Calculated properties

[r2SCAN meta-GGA] CoRhZnAl (space group F-43m): elastic modulus c11 = 252 GPa, elastic modulus c12 = 128 GPa, elastic modulus c44 = 122 GPa
[r2SCAN meta-GGA] AlGa3Ca (space group I4mm): cell volume per atom = 20.2 Å³/atom
[GW (G₀W₀@r2SCAN)] wurtzite-derived Mg2PN3: calculated VBM–CBM gap = 5.83 eV; vs observed: band gap = 5.0 eV (powder, diffuse reflectance)
[r2SCAN+rVV10] SnMnSr2Se5 (space group Cmc21): calculated min. direct gap = 0.30 eV, calculated band gap including spin-orbit coupling = 0.25 eV